Simulation summary

Compound	Space group	Case	observed	Theory	Remark	Result
CaCd3S4	P-43m	-	-	r2SCAN+rVV10	-	atomic volume 26.4 A^3/atom
ZnV2O6	Pbcn	-	-	py-sc-fermi, on r2SCAN's energies with HSE06's band edges	or more	base-10 logarithm of the donor concentration in solid solution (atoms/cm³) 21.5
Cs2ZrO(P2O7)	Pnma	-	-	DFT-r2SCAN	-	E_form -2.71 eV/atom
Ba4O3(OH)2	P-3m1	-	-	DFT-HSE06	-	calculated Eg (direct) 3.86 eV
Nd2OsSi2	C2/m	-	-	DFT-r2SCAN	4f moments left out; the magnetic order is undecided	highest magnetic moment on any atom 0.11 μ_B; saturation magnetisation μ_0M_s 0.04 T; magnitude of the spin polarization at the Fermi level 42 %
ε-FeSi(110) surface	-	no spin	-	DFT-r2SCAN	-	WF 5.23 eV
Fe5Ga2Si	P4/mmm	-	-	DFT-r2SCAN	-	crystallographic density Dx 7.64 g cm⁻³; ΔE vs. competing phases 135 meV/atom; E_coh 4.24 eV/atom; DOS(EF) 0.68 per eV per atom
Hf3TiN4	R-3m	neutral N vacancy (V_N)	-	DFT-r2SCAN	-	M_tot(with vacancy) − M_tot(pristine) 0.00 μ_B
In32C	Pm-3m	no spin	-	DFT-r2SCAN	-	E_form 0.10 eV/atom
Sc9Ga3O2	P-3m1	(10-11) surface	-	DFT-r2SCAN	-	r2SCAN molecular adsorption energy of H2 -0.40 eV
NaLa(CO3)2	Pmc21	-	-	DFT-HSE06	-	E_form -2.21 eV/atom
CaNiGe2O6	C2/c	-	-	DFT-HSE06	-	calculated E_gap 4.41 eV
Cs2AsP2	Fmmm	-	-	r2SCAN+rVV10	-	E_form -0.60 eV/atom
monoclinic LaPO4	-	-	-	r2SCAN+U ΔSCF, scaled to measurement	-	lowest Ce³⁺ 4f–5d absorption energy 4.51 eV; photon energy of Ce(III) 5d-4f luminescence 3.89 eV
NpNiIr	Imma	-	-	DFT-r2SCAN	the magnetic order is undecided	highest magnetic moment on any atom 3.54 μ_B; saturation magnetisation μ_0M_s 0.83 T; magnitude of the spin polarization at the Fermi level 32 %
Ca7Sc16VSe32	C2/m	(22-1) surface	-	DFT-r2SCAN	-	surface energy per unit area 0.42 J m⁻²
MgNi4O5(O2)2	P2/c	-	-	a learned potential, on slabs that it relaxed and DFT didn't	-	Wulff-averaged surface energy from slabs optimized by a machine learning interatomic potential without DFT relaxation 0.51 J m⁻²; area fraction of the dominant facet family in the Wulff shape (MLIP-relaxed slabs, no DFT relaxation) 40 %; equilibrium morphology flatness from MLFF-optimised slabs without DFT re-optimisation 2.328; Wulff shape elongation (MLIP-relaxed slabs, no DFT relaxation) 1.27; ECS sphericity from MLFF-relaxed slabs without DFT relaxation 0.80
USb2O6	C2/m	-	volume 14.96 Å³/atom (diffraction)	r2SCAN+U+rVV10	-	atomic volume 14.7 A^3/atom
BaSr3Sn4O12	Pm	-	-	DFT-HSE06	-	calculated E_gap 3.29 eV
Si2BP	I212121	-	-	DFT-r2SCAN	-	net magnetic moment μ 0.00 μB/atom
Cd	Fm-3m	-	Cd (P63/mmc): volume 21.59 Å³/atom (diffraction)	DFT-r2SCAN	-	atomic volume 21.7 A^3/atom
MgCdO2	R-3m	-	-	DFT-r2SCAN	-	relative mass loss Δm/m0 for the first O2 release step 9.5 %
RhCu4	I4/m	pH: 0, face: (0 0 1)	-	DFT-r2SCAN	-	r²SCAN electrosorption potential of OH -0.20 V; electrosorption valence γ for OH adsorption at the r2SCAN level -1.1
HfMoN2	Pnma	-	-	DFT-r2SCAN	-	crystallographic density Dx 11.59 g cm⁻³; ΔE vs. competing phases 17 meV/atom; E_coh 6.65 eV/atom; DOS(EF) 0.25 per eV per atom
Ga2TeSe2	I41md	-	-	DFT-r2SCAN	-	incompressibility 26 GPa
AlAsO3	R-3	-	-	the single-layer tool (HSE06, on r2SCAN+D4's structure)	-	Eg (HSE06, freestanding monolayer) 6.02 eV
diopside (CaMgSi2O6)	C2/c	-	-	DFT-r2SCAN	-	hole self-trapping energy 0.909 eV; ε_STH − ε_VBM 2.25 eV
ZnTe	P6422	Cu at the Zn position (Cu_Zn)	-	the study of a defect (r2SCAN+rVV10, against HSE06's band edges)	-	E_f(defect) at EF = (EV + EC)/2 for the most favorable chemical potentials -0.03 eV
FePd4	I4/m	-	-	r2SCAN+rVV10	-	E_form -0.12 eV/atom
DyNiGa2(170) surface	Cmcm	no spin	-	DFT-r2SCAN	-	surface energy per unit area 1.44 J m⁻²
HgAl2Te4	I-4	(102) surface	-	r2SCAN+rVV10	-	surface energy per unit area 0.51 J m⁻²
AlB2-type TaB2	P6/mmm	-	-	RPA on RPBE's orbitals, for r2SCAN's lowest face	-	surface energy in the random phase approximation 1.84 J m⁻²